Computed values

formula  space group  case  experimental value  functional  remark  result
KIn2GaI4  P2/m  -  -  PET-OMat-S (machine-learned potential)  -  energy of formation -0.80 eV/atom
tetragonal Mg1 O3 Zn2  I-4m2, no. 119  -  -  AM05  -  energy of formation -1.76 eV/atom
trigonal B2 In1 P2 Sb1  P3m1, no. 156  -  -  PBEsol  -  elastic Debye temperature 389.1 K
orthorhombic Nb5 P1  Cmmm, no. 65  -  -  PBEsol  -  density of states within about 0.2 eV of the Fermi level 0.723 states/eV per atom
hexagonal As1 C2 Cd1 Hf4  P-6m2, no. 187  -  -  SCAN  doubtful  refractive index at 589 nm 2.927
rhombohedral C1 Pb1 Si8  R3m, no. 160  -  -  GFN1-xTB (tight binding)  -  density of states within about 0.2 eV of the Fermi level 0.371 states/eV per atom
TbPtP  F-43m  -  -  BEEF-vdW  without LO-TO splitting  top optical phonon 171 cm-1
rhombohedral Co4 Sc3 V1  R-3m, no. 166  -  -  r²SCAN  doubtful  net moment 0.27 μB/atom
orthorhombic In1 O7 Pb2 Y1  Imma, no. 74  -  -  PBEsol  doubtful: the gap is so narrow that the bands may be inverted  hole mass (harmonic mean over directions) 0.972 m_e
tetragonal Al2 Nb1 Rh1 Ru2  P4mm, no. 99  -  -  PET-OMat-S (machine-learned potential)  -  volume 14.5 Å³/atom
rhombohedral Ba2 Lu4 O9 Sr1  R32, no. 155  -  -  PBEsol  -  mean electron mass 0.44 m_e
VPtS2Se2  Pm  -  -  rev-vdW-DF2  -  volume 19.4 Å³/atom
tetragonal Ga4 Ge1 Pb4 S12  P-42_1c, no. 114  (001)-plane biaxial strain: +2.4%  unstrained Ga4 Ge1 Pb4 S12 (P-421c): volume 23.43 Å³/atom (293 K, diffraction)  PET-OMAD-S (machine-learned potential)  -  volume 23.7 Å³/atom
K2CO3  P21/m  -  -  TASK  -  calculated band gap 6.62 eV
tetragonal Ga2 Ni1 Ta1  P4/mmm, no. 123  -  -  HSE06  -  density of states within about 0.2 eV of the Fermi level 0.337 states/eV per atom
27H-SiC  P3m1, no. 156  +1% axial strain in the [11-20] direction  unstrained SiC (phase not stated): band gap 2.86 eV (298 K, one of two polymorphs)  r²SCAN  -  calculated band gap 2.22 eV
Rh4Zn3P  I4/mmm  -  -  PET-MAD-S 1.6 (machine-learned potential)  -  lowest optical phonon at the zone centre (negative if imaginary) 91.48 cm⁻¹
Pt3AgIn2  P4/mmm  -  -  PET-OMAD-S (machine-learned potential)  -  energy of formation -0.28 eV/atom
Cu3BS4  I-42m  -  -  LDA  doubtful: it includes the strain energy of another functional's geometry  energy of formation -0.43 eV/atom
monoclinic As1 N1 O1  Cc, no. 9  fixed PNO cell  -  PBEsol  -  calculated band gap 2.34 eV
tetragonal Cd2 Cu1 Ga1 Te4  I-42m, no. 121  -  -  HSE06  -  bulk modulus 43 GPa
tetragonal Mg2 N4 Si1 Sn1  I-4, no. 82  -  -  PBEsol+D3  -  hole mass (harmonic mean over directions) 1.004 m_e; shear modulus (Hill average) 69.13 GPa; Young's modulus (Hill average) 179.1 GPa; elastic constant C11 226.2 GPa; elastic constant C12 95.99 GPa
hexagonal Co5 Ir1  P-62m, no. 189  +3.6% shear, axes [1-100] and [0001]  -  vdW-DF-C09  -  net moment 1.25 μB/atom
Rh4Ni  R-3m  -  -  HSE06  -  density of states within about 0.2 eV of the Fermi level 0.700 states/eV per atom; spin polarisation near the Fermi level 4.04 %; largest spin moment on one atom 1.304 μB